{"formula": "monoclinic InGaO3", "sg": "C2/m, #12", "xc": "DFT (PBEsol)", "cell parameter a [Å]": 11.23, "b-axis length [Å]": 3.151, "unit-cell edge length c [Å]": 6.758, "crystallographic density D_x [g cm⁻³]": 6.667, "mean nearest-neighbour distance [Å]": 1.972, "∠(a, c) of the conventional cell [degrees]": 104.3}
{"formula": "tetragonal BaSnHf2O6", "sg": "P4/mmm, #123", "case": "at 5 GPa", "xc": "DFT (PBE)", "cell parameter a [Å]": 4.140, "unit-cell edge length c [Å]": 8.274, "crystallographic density D_x [g cm⁻³]": 8.304, "mean nearest-neighbour distance [Å]": 2.235, "⟨d_NN⟩ (Sn site, 12-fold coordination) [Å]": 2.920}
{"formula": "hexagonal Mg5Co9P7", "sg": "P-6, #174", "case": "-1% uniaxial strain along [0001]", "xc": "DFT (PBEsol)", "cell parameter a [Å]": 9.120, "unit-cell edge length c [Å]": 3.535, "crystallographic density D_x [g cm⁻³]": 5.666, "mean nearest-neighbour distance [Å]": 2.275, "shortest Mg nearest-neighbour distance [Å]": 2.471, "longest Mg–neighbour distance in the first coordination sphere [Å]": 3.162}
{"formula": "rhombohedral RbBiO2", "sg": "R-3m, #166", "xc": "DFT (PBE)", "cell parameter a [Å]": 3.664, "unit-cell edge length c [Å]": 19.79, "crystallographic density D_x [g cm⁻³]": 7.069, "mean nearest-neighbour distance [Å]": 2.583}
{"formula": "rhombohedral Mg5ZnSe6", "sg": "R3, #146", "xc": "DFT (PBE)", "cell parameter a [Å]": 7.313, "unit-cell edge length c [Å]": 20.50, "crystallographic density D_x [g cm⁻³]": 3.468, "mean nearest-neighbour distance [Å]": 2.547}
{"formula": "tetragonal AgCuZn2", "sg": "P4/mmm, #123", "xc": "DFT (PBE)", "cell parameter a [Å]": 3.018, "unit-cell edge length c [Å]": 6.418, "crystallographic density D_x [g cm⁻³]": 8.584, "mean nearest-neighbour distance [Å]": 2.622}
{"formula": "Ruddlesden–Popper Sr3V2O7", "case": "-2% uniaxial strain along [001]", "xc": "DFT (PBEsol)", "cell parameter a [Å]": 3.815, "unit-cell edge length c [Å]": 19.79, "crystallographic density D_x [g cm⁻³]": 5.497, "mean nearest-neighbour distance [Å]": 2.057, "shortest V nearest-neighbour distance [Å]": 1.889, "longest V–neighbour distance in the first coordination sphere [Å]": 1.941, "experiment": "unstrained Sr3V2O7 (I4/mmm): a = 3.839, c = 20.262 Å (single crystal, single-crystal diffraction)"}
{"formula": "MnVCS", "sg": "P3m1", "case": "+1.2% biaxial strain in the (0001) plane", "xc": "DFT (PBEsol)", "cell parameter a [Å]": 2.961, "unit-cell edge length c [Å]": 11.27, "crystallographic density D_x [g cm⁻³]": 5.822, "mean nearest-neighbour distance [Å]": 2.154, "shortest C nearest-neighbour distance [Å]": 2.054, "longest C–neighbour distance in the first coordination sphere [Å]": 2.138}
{"formula": "cubic BiTiO3", "sg": "Pm-3m, #221", "case": "at 2 GPa", "xc": "DFT (PBEsol)", "cell parameter a [Å]": 3.905, "crystallographic density D_x [g cm⁻³]": 8.499, "mean nearest-neighbour distance [Å]": 2.114, "shortest O nearest-neighbour distance [Å]": 1.953, "longest O–neighbour distance in the first coordination sphere [Å]": 1.953, "relative volume change [%]": -0.999}
{"formula": "tetragonal ordered Na0.5Li0.5Cl", "sg": "P4/mmm, #123", "xc": "DFT (PBE)", "cell parameter a [Å]": 3.863, "unit-cell edge length c [Å]": 5.457, "crystallographic density D_x [g cm⁻³]": 2.056, "mean nearest-neighbour distance [Å]": 2.729, "shortest Li nearest-neighbour distance [Å]": 2.729, "longest Li–neighbour distance in the first coordination sphere [Å]": 2.732}
{"formula": "rhombohedral magnesium iodide", "sg": "R-3m, #166", "case": "+3% biaxial strain in the (0001) plane", "xc": "PBE+D3(BJ)", "cell parameter a [Å]": 4.248, "unit-cell edge length c [Å]": 20.20, "crystallographic density D_x [g cm⁻³]": 4.391, "mean nearest-neighbour distance [Å]": 2.946, "shortest I nearest-neighbour distance [Å]": 2.946, "longest I–neighbour distance in the first coordination sphere [Å]": 2.946, "experiment": "unstrained MgI2 (hexagonal, P-3m1): density 4.43 g/cm³"}
{"formula": "Zr6Fe7Al16", "sg": "Fm-3m", "xc": "DFT (PBE)", "cell parameter a [Å]": 12.11}